(110)-oriented Heusler MgNi$_{2}$In surface, 6.5 Å film; r2SCAN; vacuum work function: 4.39 eV
tetragonal AgCd$_{2}$AlS$_{4}$ (space group I-42m); LDA; hole effective mass (harmonic mean over directions): 0.600 m0; G$_{Hill}$: 19.05 GPa; E$_{VRH}$: 52.65 GPa; C$_{11}$: 91.58 GPa; C$_{12}$: 67.92 GPa; C$_{13}$: 66.61 GPa
hexagonal Hf$_{6}$ZnGa$_{2}$ (space group P-62m), neutral hafnium antisite on the gallium site (HfGa), 27-atom cell; r2SCAN; density of states N(E) averaged over approximately E$_{F}$ ± 0.4 eV: 0.772 states/eV per atom
CuAl2-type FeSn$_{2}$; r2SCAN (remark: not the ground state); density of states N(E) averaged over approximately E$_{F}$ ± 0.4 eV: 0.443 states/eV per atom; spin polarization ratio near the Fermi energy: -21.69 %; largest local magnetic moment (spin contribution): 2.227 μ_B; vs measured: ordered moment 1.7 μB (for Fe, at 5 K)
GeC (space group P42/mnm); PET-OMat-S (machine-learned potential); C$_{44}$: 120.2 GPa; Poisson's ratio (Voigt–Reuss–Hill average): 0.186; theoretical Vickers hardness (H$_{v}$, empirical model): 18.30 GPa; longitudinal wave speed c$_{L}$ in a polycrystal: 7.566 km s⁻¹; isotropic aggregate V$_{S}$: 4.698 km s⁻¹; Debye temperature derived from elastic moduli: 659.2 K
A15 Mo3Si (space group Pm-3n); r2SCAN; cell length a: 4.885 Å; density: 9.001 g cm⁻³; nearest-neighbor distance averaged over all atoms: 2.515 Å; average nearest-neighbor distance around Mo (CN = 14): 2.839 Å; vs measured: a = 4.89 Å, density 8.9 g/cm³ (A15)
(110)-oriented tetragonal AuSn$_{5}$P$_{4}$ surface (space group I4/mmm), 11.1 Å film; HSE06 (remark: doubtful: it includes the strain energy of another functional's geometry); specific surface energy: 0.38 J/m2
monoclinic Na$_{2}$TlAs (space group P2$_{1}$/m), neutral sodium self-interstitial (Na$_\text{i}$), 32-atom cell, from the pure elements; MS0 (remark: doubtful: it includes the strain energy of another functional's geometry); formation energy E$_{f}$: 0.42 eV
GaAl3N3P (space group Amm2), neutral Al-on-Ga antisite, 64-atom cell, from the pure elements; MACE-MPA-0 (machine-learned potential); formation energy E$_{f}$: -1.34 eV
(10-10)-oriented trigonal In$_{3}$PAs$_{2}$ surface (space group P-3m1), 3.4 Å film; PBEsol; vacuum work function: 4.49 eV
monoclinic Y$_{2}$Cu$_{2}$O$_{5}$ (space group C2/m); PBEsol; mean atomic volume: 11.9 Å3/atom; vs measured: Y2Cu2O5 (Pna21): volume 13.07 Å³/atom (diffraction)
Mg5Ni3O8 (space group R-3m), neutral O vacancy (next to 3 Mg and 3 Ni), 32-atom cell; PBEsol+DMFT; long-time d-shell moment in the paramagnet (maximum over sites): 1.890 μ_B; largest instantaneous d-shell magnetic moment: 1.917 μ_B
(010)-oriented orthorhombic Ta$_{5}$Co surface (space group Cmmm), 19.9 Å film; HSE06 (remark: doubtful: it includes the strain energy of another functional's geometry); specific surface energy: 2.75 J/m2
monoclinic Al$_{6}$P$_{3}$As$_{2}$Sb (space group Cm), neutral aluminum monovacancy (VAl) (site 1 of 6), 36-atom cell; DD-RSH-CAM; computed maximum gap around the Fermi energy: 0.616 eV; computed gap between the highest occupied and lowest unoccupied levels: 0.616 eV; M$_{tot}$ per cell: 0.984 μ_B; largest local magnetic moment (spin contribution): 0.105 μ_B
Hf2Zr2N3 (space group P-1), S substituting for N (next to 2 Hf and 4 Zr), 1 in 12; HISS; density of states N(E) averaged over approximately E$_{F}$ ± 0.4 eV: 0.315 states/eV per atom
orthorhombic CsKTe$_{3}$ (space group Cmc2$_{1}$); HSE06 (remark: doubtful); hole effective mass (harmonic mean over directions): 1.305 m0
TaTiSi (space group P4/mbm); r2SCAN; B$_{0}$: 188 GPa
cubic TaCoCuAl (space group F-43m), cobalt-site iridium (IrCo), 1 in 8; PBEsol+DMFT; long-time d-shell moment in the paramagnet (maximum over sites): 0.139 μ_B; largest instantaneous d-shell magnetic moment: 1.431 μ_B
tetragonal ordered Ge$_{0.125}$Si$_{0.875}$ (space group P-4m2), germanium-site tin (SnGe), 1 in 4; r2SCAN; substitution energy: 0.62 eV
CoPtNi2 (space group I4/mmm); PBEsol+DMFT; long-time d-shell moment in the paramagnet (maximum over sites): 1.291 μ_B; largest instantaneous d-shell magnetic moment: 1.775 μ_B; effective mass enhancement: 2.500
monoclinic ordered Sc$_{2}$Ni$_{3}$Sn$_{0.5}$Ge$_{1.5}$ (space group Pm); MACE-MPA-0 (machine-learned potential); ΔH$_{f}$: -0.63 eV per atom
eta2-AlCu, copper-site nickel (NiCu) (site 2 of 3), 1 in 15; HSE06; density of states N(E) averaged over approximately E$_{F}$ ± 0.4 eV: 0.166 states/eV per atom
YAg2Al2 (space group P4/nmm), (110) surface, 4.2 Å film; PET-OMAD-S (machine-learned potential); specific surface energy: 1.27 J/m2
trigonal ordered Cd$_{0.5}$Hg$_{0.5}$Te (space group P3m1); HSE06; computed maximum gap around the Fermi energy: 0.552 eV; computed gap between the highest occupied and lowest unoccupied levels: 0.552 eV
monoclinic Ni$_{5}$Co$_{2}$Cu$_{4}$ (space group Cm); PBEsol; computed band gap: 0.00 eV
rhombohedral ordered Mg$_{1.5}$Zn$_{1.5}$Se$_{2}$O (space group R32); PBEsol (remark: doubtful: the cell and its end members may not have kept one structure); mixing energy relative to MgZnO$_{2}$ and MgZnSe$_{2}$ in the P-6m2 structure: 303.6 meV atom⁻¹
IrRh3 (space group I4/mmm), (100) surface, 7.6 Å film; r2SCAN; nearest-neighbor distance averaged over all atoms: 2.618 Å; slab thickness between the outermost nuclei: 5.620 Å; min. internuclear distance: 2.603 Å
VHf$_{3}$NbC$_{5}$, (010)-oriented slab, about 9 Å thick (on the ordered crystal's own axes), with Ti for the outermost Nb; HSE06; computed band gap: 0.00 eV
β-Cu2V2O7 (space group C2/c); PBEsol (remark: not the ground state); B$_{0}$: 68 GPa; vs measured: bulk modulus 53.9 GPa (single crystal, single-crystal X-ray diffraction in helium)
cubic LaYAl$_{2}$ (space group Fm-3m), neutral yttrium monovacancy (VY), 32-atom cell, from the pure elements; r2SCAN (remark: doubtful); formation energy E$_{f}$: 2.40 eV
(001)-oriented orthorhombic Co$_{4}$Ni surface (space group Immm), 18.3 Å film; PBEsol; magnetization M: 1.43 Bohr magnetons per atom
tetragonal Ti$_{2}$Si (space group I4/mcm); optB88-vdW; density of states N(E) averaged over approximately E$_{F}$ ± 0.2 eV: 0.534 states/eV per atom